Calculated properties

Within r²SCAN, Cu2SiP2 (#47) is found to have a volume of 15.2 Å³/atom.

ordered Mg0.5Cd0.5Te (#115) was studied in PET-OMat-S (machine-learned potential), where its volume equals 35.4 Å³/atom.

Within GGA-PBE, CuIn (#166) (at 15 gigapascals) is found to have a volume of 15.9 Å³/atom.

Within PET-MAD-S 1.6 (machine-learned potential), chalcopyrite silver aluminum diselenide is found to have a volume of 24.6 Å³/atom. In experiments on AgAlSe2 (I-42d), the volume is 23.83 Å³/atom (diffraction).

Within PET-OMAD-S (machine-learned potential), ordered Ga0.6In0.4P (#160) is found to have a volume of 22.2 Å³/atom.

Within SevenNet-0 (machine-learned potential), W2GeSi3 (Cmmm) (-2% uniaxial strain along [100]) is found to have a volume of 14.1 Å³/atom.

mercury(II) selenide (#154) was studied in GGA-PBE, where its volume equals 30.0 Å³/atom. In the lab, HgSe (F-43m) shows a volume of 27.98 Å³/atom (diffraction).

Within PET-OMat-S (machine-learned potential), AgNiCu2Al4 (#47) (+1.5% isotropic strain within the (001) plane) is found to have a volume of 13.8 Å³/atom.